Computed values

Co2PtNiAl2 (space group P4mm), (110) surface, 3.9 Å film by DFT-r2SCAN => surface energy 1.93 J/m²
InPt2ScSr (space group I-4m2, No. 119), Cd at the In position (Cd_In), 1 in 5 by DFT-r2SCAN => lattice constant a 4.352 Å, lattice constant c 12.06 Å, mean distance from the doped site to its 8 nearest neighbours 2.926 Å, change in volume per atom -0.151 %
MgPb4S4Se (space group Cm), Te substituting for S (site 4 of 4), 1 in 12 by DFT-r2SCAN => calculated widest gap near the Fermi level 0.782 eV, calculated gap between filled and empty levels 0.782 eV
ordered Hf0.5Zr0.5V2 (space group F-43m, No. 216), neutral Hf vacancy (Vac_Hf), 24-atom cell, from the pure elements by r²SCAN+SOC => formation energy 2.94 eV
Al8Cu2Ni2RuW3 (space group Fmmm, No. 69) by DFT-PBEsol => formation energy -0.22 eV per atom
(010) aluminum orthoniobate surface (space group P2_12_12, No. 18), 7.4 Å film by DFT-PBEsol => surface energy 1.35 J/m²
CuLi2Sn2 (space group I4_1/amd, No. 141) by SG4 => density of states within about 0.2 eV of the Fermi level 0.269 states/eV per atom
(10-10) As2Ga3Sb surface (space group P31m, No. 157), 18.5 Å film by rSCAN => electron affinity 4.14 eV
Cd6CuInO8 (space group P-42m, No. 111), neutral Cd vacancy (V_Cd) (site 3 of 3), 32-atom cell, from the pure elements by BLYP (remark: doubtful: it includes the strain energy of another functional's geometry) => formation energy 2.51 eV
F6HgNi (space group R-3, No. 148), Ga at the Hg position (Ga_Hg), 1 in 4 by WC => net spin moment of the cell 1 μB, largest spin moment on one atom 0.285 μB
Al3NP2 (space group P-4m2, No. 115), O at the P position (O_P) (site 3 of 3), 1 in 16 by DFT-HSE06 (remark: doubtful) => net spin moment of the cell 0.250 μB, largest spin moment on one atom 0.006 μB
MgRh4Sb2Y (space group R-3m, No. 166) by DFT (LDA) => density of states within about 0.2 eV of the Fermi level 0.578 states/eV per atom
GeTi (space group Cmcm, No. 63) by DFT-r2SCAN => density of states within about 0.2 eV of the Fermi level 0.478 states/eV per atom, mean Fermi velocity 2.857 10⁵ m/s
CoNi2Cu3Al6 (space group Cmmm), neutral Al-on-Cu antisite (next to 8 Al, 3 Cu and 3 Ni), 24-atom cell by r²SCAN+rVV10 => density of states within about 0.4 eV of the Fermi level 0.226 states/eV per atom, spin polarisation near the Fermi level -14.26 %, net spin moment of the cell 1.323 μB, largest spin moment on one atom 0.791 μB
Co4MgZr (space group F-43m, No. 216), neutral Zr-on-Co antisite defect (Zr_Co), 24-atom cell, from the pure elements by MACE-MPA-0 (machine-learned potential) => formation energy 1.35 eV
Zr2B (space group R3m), (11-20) surface, 7.9 Å film by DFT-PBEsol (remark: doubtful: the cells may differ in a second way, such as a distortion that only some of them made, so their differences needn't come from the stated change) => density of states within about 0.2 eV of the Fermi level 1.087 states/eV per atom
(11-20) AlCaHSi surface (space group P3m1, No. 156), 4.1 Å film by DFT-HSE06 => calculated smallest direct gap 1.575 eV
(110) L10 RhV surface, 9.5 Å film by DFT-HSE06 => work function 4.49 eV
CrO12TeW2 (space group P1, No. 1), neutral W vacancy (V_W) (5-fold site), 32-atom cell, from the pure elements by BEEF-vdW (remark: doubtful: it includes the strain energy of another functional's geometry) => formation energy 16.07 eV
(010) C2HfN2Nb3 surface (space group Cm, No. 8), 4.6 Å film by optB88-vdW => density of states within about 0.2 eV of the Fermi level 0.716 states/eV per atom
FeCoSi (space group Pnma), Ir substituting for Co, 12.5% Ir by DFT-HSE06 => density of states within about 0.4 eV of the Fermi level 0.221 states/eV per atom, spin polarisation near the Fermi level -2.02 %, net spin moment of the cell 31.95 μB, largest spin moment on one atom 3.156 μB
orthorhombic indium(II) sulfide by DFT-PBEsol => lattice constant a 4.365 Å, lattice constant b 10.70 Å, lattice constant c 3.950 Å, density 5.289 g/cm³, mean distance to the nearest neighbour 2.517 Å, mean distance from S to its 3 nearest neighbours 2.556 Å [measured: a = 4.443, b = 10.642, c = 3.94 Å (diffraction, on the paper's own axes), density 5.2 g/cm³ (orthorhombic, 298 K)]
(11-20) AlCTa2 MAX phase surface (space group P6_3/mmc, No. 194), 6.1 Å film by DFT-r2SCAN => work function 3.76 eV
Y2Co4GaGe3 (space group P-4m2), In substituting for Ga, 1 in 4 by PET-OMAD-S (machine-learned potential) => substitution energy 1.09 eV
(110) MgO6Si2Zn surface (space group C2/c, No. 15), 12.9 Å film by DFT-HSE06 => ionization potential 8.07 eV
ordered Cd0.25Zn0.75Te (space group Cm, No. 8) by DFT-HSE06 => calculated smallest direct gap 1.868 eV
(010) PbSSeSn surface (space group Cm, No. 8), 6.3 Å film by HISS => calculated band gap 1.15 eV
CGeY3 (space group Pm-3m, No. 221) by DFT-PBEsol => Poisson's ratio (Hill average) 0.200, longitudinal speed of sound in a polycrystal 5.719 km/s, transverse speed of sound in a polycrystal 3.502 km/s, elastic Debye temperature 413.4 K
SrZn2AlSi (space group I4mm), (100) surface, 8.5 Å film by DFT (LDA) => density of states within about 0.2 eV of the Fermi level 0.430 states/eV per atom
(110) CuMgPd2 surface (space group Fm-3m, No. 225), 6.4 Å film by DFT-PBEsol => density of states within about 0.2 eV of the Fermi level 0.333 states/eV per atom
Mo5Nb3 (space group Im-3m, No. 229), neutral Mo-on-Nb antisite defect (Mo_Nb), 32-atom cell by HISS => density of states within about 0.4 eV of the Fermi level 0.469 states/eV per atom
B2CRh2Th (space group I4/mmm, No. 139), S at the B position (S_B), 1 in 10 by DFT-HSE06 => substitution energy 1.58 eV